Computed values

| crystal | symmetry | system | method | theoretical E_g [eV] | experimental value |
|---|---|---|---|---|---|
| Ga₅AlAs₆ (gallium aluminum arsenide) | No. 156 | (0001)-plane biaxial strain: +1.2% | PBEsol | 0.34 | - |
| P | Cmce | at 1 GPa | PBE+D3(BJ) | 0.00 | P (black phosphorus, Cmce) at ambient pressure: band gap 0.3 eV (bulk) |
| La₂O₃ (lanthana) | No. 191 | (0001) biaxial strain, ε_∥ = +2%, ε_⊥ = 0 | WC | 1.58 | unstrained La2O3 (P-3m1): band gap 5.5 eV (optical edge) |
| BiSbSe3 | - | sheet, +1% uniaxial strain along a shortest lattice vector | HSE06@PBE | 1.07 | - |
| Al₄As₅Ga₂P | No. 156 | - | HSE06@PBE | 1.80 | - |
| AlBiKO₆Ta | No. 99 | - | PBE | 2.15 | - |
| Cd₃MgSn₂O₈ (cadmium magnesium tin oxide) | No. 6 | - | PBE0@PBE | 3.13 | - |
| ScAl3O6 | Cm | - | r2SCAN | 4.23 | - |
| MgH4ZnO4 | P2/m | - | HSE06@PBE | 5.06 | - |
| Li₂NbO₆Sb | No. 148 | - | PBE | 2.68 | - |
| HfNBr | Pmmn | - | GW (G0W0@PBE) | 3.37 | - |
| Ni3In2S2 | R-3m | -1.5% uniaxial strain along [0001] | r2SCAN | 0.00 | - |
| MgZnO2 | R3m | +1.5% biaxial strain in the (0001) plane | WC | 1.70 | Mg0.5Zn0.5O (alloy): band gap 4.5 eV (film, metastable solid solution) |
| InAlS₃ (indium aluminum sulfide) | No. 194 | [112̄0] axis strained uniaxially by +1% | AM05 | 1.10 | - |
| Ag2S | Fm-3m | - | PBE+D3(BJ) | 0.00 | Ag2S (monoclinic, P21/c): band gap 1.0 eV |
| WC-type tungsten mononitride | - | [11̄00] axis strained uniaxially by -1.6% | PBE | 0.00 | - |
| AlBN₂ | No. 8 | (001)-plane biaxial strain: +0.5% | HSE06@PBE | 3.70 | - |
| H₂S (hydrogen sulfide) | No. 102 | - | GW (G0W0@PBE) | 6.88 | - |
| GeO₄Ti | No. 65 | at the lattice parameters of SnGeO₄ | HSE06 | 2.39 | - |
| Ge₃N₈Si₃ | No. 9 | (100) biaxial strain, ε_∥ = +2%, ε_⊥ = 0 | PBE | 2.74 | - |
| Ga₃AlAs₄ (gallium aluminum arsenide) | No. 156 | - | RPBE | 0.31 | Ga0.75Al0.25As (alloy, F-43m): band gap 1.81 eV (film, 300 K, direct, reflectivity) |
| MgZn₃O₄ (magnesium zinc oxide) | No. 25 | [100] axis strained uniaxially by -1.6% | HSE06 | 2.81 | MgZn3O4 (alloy, P63mc): band gap 3.83 eV (film, optical absorption) |
| Ag₅Pb₂O₆ (silver lead oxide) | No. 162 | - | vdW-DF-C09 | 0.00 | band gap 0 eV (a metal, no gap) |
| Hg₂SeTe₃Zn₂ | No. 160 | - | PBE | 0.00 | - |
| Cu₂MgO₄Si | No. 164 | - | r2SCAN | 0.00 | - |
| wurtzite CdS | P63mc | - | HSE06@PBE | 2.13 | band gap 2.4 eV (greenockite) |
| In₂Ga₃As₅ (indium gallium arsenide) | No. 44 | (001)-plane biaxial strain: -2.4% | TASK | 1.09 | Ga0.6In0.4As (alloy, F-43m): band gap 0.9 eV (polycrystal, direct, n-type, extrapolated to 0 K, optical absorption) |
| HfPtS₂Se₂ | - | sheet, biaxial in-plane strain ε = +3.2% | PBE0@PBE | 2.10 | - |
| BaBrNNa₂ | No. 123 | (110)-plane biaxial strain: +1% | PBEsol | 0.00 | - |
| ZnSiN₂ (zinc silicon nitride) | No. 156 | - | HSE06 | 1.89 | - |
| CoPdGe₂ (cobalt palladium germanide) | No. 4 | (001)-plane biaxial strain: -3% | PBE | 0.00 | - |
| GaAl5N6 | P31m | - | GW (G0W0@PBEsol) | 5.14 | - |